Compound & Space group & System & Functional & Remark & Result & experiment \\
\hline
Cl3 I3 In4 Na2 & C2, no. 5 & - & GGA-PBEsol & - & bulk modulus 18 GPa & - \\
Hf1 N4 Ti2 Zr1 & Pmmm, no. 47 & - & r²SCAN & - & density of states within about 0.2 eV of the Fermi level 0.404 states/eV per atom & - \\
D019 Ni₃Sn & - & - & r2SCAN+rVV10 & - & volume 12.4 Å³/atom & volume = 12.89 Å³/atom (diffraction) \\
Ag1 Sb2 Sn1 & P4mm, no. 99 & - & GGA-PBEsol & without LO-TO splitting & highest zone-center phonon frequency 105 cm-1 & - \\
Ga3 O7 V1 & R3m, no. 160 & - & r²SCAN & doubtful & mean electron effective mass 5.11 m_e & - \\
Al1 Mg1 N1 S1 & P4/mmm, no. 123 & - & TASK & - & hole mass (harmonic mean over directions) 0.468 m_e & - \\
B1 Cs1 N2 Na2 & I4/mmm, no. 139 & - & PET-MAD-S 1.6 (machine-learned potential) & without LO-TO splitting & highest zone-center phonon frequency 1636 cm-1 & - \\
Ag1 La1 Sb1 & P6₃/mmc, no. 194 & - & GGA-PBEsol & - & volume 25.6 Å³/atom & - \\
Al1 Bi1 Te2 & C2/c, no. 15 & - & r²SCAN & - & volume 31.4 Å³/atom & - \\
Mn7 Pd1 & Fm-3m, no. 225 & biaxially strained by -2% in the (001) plane & PBEsol+DMFT & - & largest lasting moment of a d shell in the paramagnet 1.039 μB; largest instantaneous moment of a d shell 2.310 μB; mass enhancement of the quasiparticles 2.254 & - \\
Pd1 Sr2 & I4/mcm, no. 140 & - & r²SCAN & - & formation energy -0.40 eV/atom & - \\
Ni6 Ta1 V1 & Cmmm, no. 65 & under uniaxial strain of +3% in the [100] direction & PET-OMAD-S (machine-learned potential) & - & lowest optical phonon at the zone centre (negative if imaginary) 110.0 cm⁻¹ & - \\